Within LDA, SnSSe (C2/m) is found to have a volume of 23.1 Å³ per atom.
Within PBE, CaF2 (Fm-3m) is found to have a volume of 13.9 Å³ per atom. Experiment gives CaF2 (Fm-3m) a volume of 13.50 Å³/atom (100 K, diffraction).
Within SevenNet-l3i5 (machine-learned potential), PbSi2N4 (Cc, no. 9) is found to have a volume of 12.2 Å³ per atom.
ordered In0.25Ga0.25Al0.5Sb (Pm, no. 6) was studied in LDA, where its volume equals 29.5 Å³ per atom.
In5GaSb6 (Cm) was studied in AM05, where its volume equals 34.4 Å³ per atom.
YNbO4 (P21, no. 4) was studied in PBE, where its volume equals 12.4 Å³ per atom. Measurements on YNbO4 (C2/c) find a volume of 12.22 Å³/atom (diffraction).
Within PBE, ordered Hf0.75Zr0.25 (P-6m2, no. 187) is found to have a volume of 22.7 Å³ per atom.
t-Te was studied in MACE-MPA-0 (machine-learned potential) (remark: doubtful: it relaxed to a cell whose proportions differ from the given one's by over 8%), where its volume equals 32.6 Å³ per atom. Experimentally, Te (P3121) has a volume of 33.77 Å³/atom (diffraction).
ZrBr (R-3m) was studied in PBE+D3(BJ), where its volume equals 24.6 Å³ per atom. In experiments on it, the volume is 24.86 Å³/atom (diffraction).
Within PBEsol, AgTaS3 (Pnma) is found to have a volume of 21.5 Å³ per atom. As measured, AgTaS3 (Cmc21) has a volume of 18.39 Å³/atom (diffraction).
Within r2SCAN, SnCSi10 (Cm) is found to have a volume of 19.3 Å³ per atom.
Within vdW-DF-cx, PtOS (P3m1) is found to have a volume of 13.8 Å³ per atom.
Within PBEsol, SnSi5 (Imm2, no. 44) is found to have a volume of 22.1 Å³ per atom.
Within MACE-MPA-0 (machine-learned potential), β-KBiS2 is found to have a volume of 27.9 Å³ per atom. Measurements on it find a volume of 27.18 Å³/atom (293 K, diffraction).
Within MACE-MPA-0 (machine-learned potential), MnFeNi2 (I-4m2) (remark: not the ground state) is found to have a volume of 11.6 Å³ per atom.
ScInGaAlO6 (Cm) was studied in LDA, where its volume equals 10.6 Å³ per atom.
hexagonal Y2O3 (P-3m1, no. 164) was studied in PBE, where its volume equals 13.8 Å³ per atom. Measurements on Y2O3 (Ia-3) find a volume of 14.81 Å³/atom (diffraction).
Within MACE-MPA-0 (machine-learned potential), MgCdZnO3 (P3m1, no. 156) is found to have a volume of 13.8 Å³ per atom.
Within r2SCAN, PtNiSi2 (P4mm, no. 99) is found to have a volume of 13.1 Å³ per atom.
LuScPCl (R3m, no. 160) was studied in MACE-MPA-0 (machine-learned potential) (remark: doubtful: it relaxed to a cell whose proportions differ from the given one's by over 8%), where its volume equals 21.1 Å³ per atom.
HfNbO4 (P21/c) was studied in PBE, where its volume equals 12.4 Å³ per atom.
Within PBEsol, AlIn3 (I4/mmm) is found to have a volume of 23.5 Å³ per atom.
LiH2OCl (Cmcm) was studied in PBEsol, where its volume equals 10.7 Å³ per atom. In experiments on it, the volume is 11.10 Å³/atom (diffraction).
ordered Sn0.25Ge0.5Si1.25C (Pm, no. 6) was studied in r2SCAN, where its volume equals 14.1 Å³ per atom.
Within MACE-MPA-0 (machine-learned potential), FeScInS4 (Imma, no. 74) is found to have a volume of 21.3 Å³ per atom.
Within r2SCAN, Y2C electride is found to have a volume of 23.2 Å³ per atom. When it is measured, the volume is 22.71 Å³/atom (diffraction).
Within PBE, B4As2BiSb (P-42m, no. 111) is found to have a volume of 16.6 Å³ per atom.
Within PBE, zincblende Si0.5Ge0.5 (F-43m, no. 216) is found to have a volume of 21.9 Å³ per atom.
ScIn2GaO6 (R3, no. 146) was studied in PBEsol, where its volume equals 11.6 Å³ per atom.
NaLi2Rh3O6 (C2/m) was studied in PBE, where its volume equals 10.2 Å³ per atom.
ordered BiSbSe0.5Te2.5 (P1, no. 1) was studied in PBEsol+D3(BJ), where its volume equals 31.0 Å³ per atom.
Sr2HfZrO6 (I4/m) was studied in PBE, where its volume equals 14.0 Å³ per atom.